compound  symmetry  theory  atomic volume [A^3/atom]  experiment
monoclinic Ca2InSbP  P21/m  r2SCAN+rVV10  26.3  -
cubic La7Mg  Fm-3m  r²SCAN  35.0  -
monoclinic Y3Zn4Si2  C2/m  r²SCAN  19.6  -
tetragonal RuZnGe4  I4/mcm  r²SCAN  16.2  -
monoclinic ZrNb5C5  C2/m  r²SCAN  12.4  -
orthorhombic Nb12MoAl3  Pmmm  r²SCAN  17.4  -
orthorhombic HfTiBi  Pnma  r²SCAN  21.5  -
monoclinic Mn3Rh2Te8  C2/m  r2SCAN+rVV10  25.8  -
orthorhombic LaEu2PdPt2Pb3  Amm2  r²SCAN  24.6  -
monoclinic Cs6H3Br2Cl  C2/m  r2SCAN+rVV10  38.1  -
monoclinic C15H17NO3  P21  r2SCAN+rVV10  8.9  -
orthorhombic SrMg2  Imma  r²SCAN  33.1  SrMg2 (P63/mmc): volume = 31.40 Å³/atom (diffraction)
LaRuRh2Ga4  R-3m  r²SCAN  17.3  -
triclinic C28H28CuN2O8  P-1  r2SCAN+rVV10  9.2  -
monoclinic KMnPaSe4  P21/m  r2SCAN+rVV10  27.6  -
rhombohedral KTmS2  R-3m  r²SCAN  25.0  volume = 24.92 Å³/atom (293 K, diffraction)
monoclinic iron tetrapolyvanadate  P21/c  r2SCAN+U  14.8  volume = 14.63 Å³/atom (153 K, diffraction)
orthorhombic YAg2  Imma  r²SCAN  21.9  -
Ra2HoCu2CoO7  Pmmm  r2SCAN+U  13.9  -
triclinic AuS3Br  P1  r2SCAN+rVV10  25.8  -
SrCrVO5  C2/c  r2SCAN+U  12.9  -
monoclinic Mg3AgIn4  C2/m  r²SCAN  23.7  -
Na5AgGe2S7  C2/c  r²SCAN  22.4  volume = 22.52 Å³/atom (296 K, diffraction)
orthorhombic RbHgNpTe3  Cmcm  r2SCAN+rVV10  36.0  -
monoclinic C12H8CdI2N2  C2/c  r2SCAN+rVV10  13.3  -
triclinic C26H20N6O12  P-1  r2SCAN+rVV10  9.6  -
tetragonal V4Ni5Rh4  I4/m  r²SCAN  12.3  -
monoclinic Ca2MnRuO6  C2/m  r2SCAN+U  11.3  -
monoclinic K3NaPa2Se6  C2/m  r2SCAN+rVV10  30.0  -
rhombohedral Nd2Zn15Ge2  R-3m  r²SCAN  16.3  volume = 16.53 Å³/atom (diffraction)
PbYCuSe3  Cmcm  r²SCAN  24.3  -
orthorhombic LaPtAl2  Cmcm  r²SCAN  21.4  -